Calculated properties

1. tetragonal Ba2FeF6 in #139, spins alternating (101) planes: HSE06 theoretical band gap 4.11 eV
2. CdGa3 in Cmmm: LDA theoretical band gap 0.00 eV
3. tetragonal Ba3Sc2Cu2O5S2 in #139: HSE06 theoretical band gap 2.99 eV; vs experimental value: band gap 3.27 eV (powder, diffuse reflectance)
4. C28H32CdO9 in C2: DD-RSH-CAM+SOC theoretical band gap 5.38 eV
5. orthorhombic InAl3P3Sb in #25, +2% uniaxial strain along [001]: GW (G₀W₀@PBE) theoretical band gap 1.39 eV
6. orthorhombic BiFeO3, at 4 GPa: PBEsol (remark: not the ground state) theoretical band gap 0.00 eV
7. monoclinic C28H20F4N6 in #11: optPBE-vdW (remark: doubtful: the cell isn't fully relaxed) theoretical band gap 0.06 eV; vs experimental value: optical gap 0.81 eV (optical charge-transfer band)
8. rhombohedral Al7As5Sb2 in #160: HSE06 theoretical band gap 1.11 eV
9. monoclinic C7H5BrS2 in #4: HSE06+D3(BJ) theoretical band gap 2.07 eV
10. β-CuCNS in R3m, -1.6% uniaxial strain along [11-20]: r2SCAN theoretical band gap 2.33 eV; vs experimental value: CuCNS (β, R3m): optical gap 3.6 eV (p-type, absorption edge at 345 nm, diffuse reflectance)
11. rhombohedral TaTi3V6W2 in #160: HSE06 theoretical band gap 0.00 eV
12. Co3Ni2Cu2 in R3m, at 9 GPa: r2SCAN theoretical band gap 0.00 eV
13. tetragonal Rb2GeBr2I2 in #139, +2% biaxial strain in the (001) plane, other dimensions held: LAK theoretical band gap 1.70 eV
14. monoclinic ordered InAs0.5P0.5 in #8: PBEsol (remark: doubtful: the gap is so narrow that the bands may be crossed or inverted) theoretical band gap 0.06 eV
15. nickelphosphide (Ni3P), -1.2% uniaxial strain along [001]: LDA theoretical band gap 0.00 eV; vs experimental value: unstrained Ni3P (I-4): band gap 0 eV (a metal, no gap)
16. cubic CSe2 in #205, at 2 GPa: rVV10 theoretical band gap 1.84 eV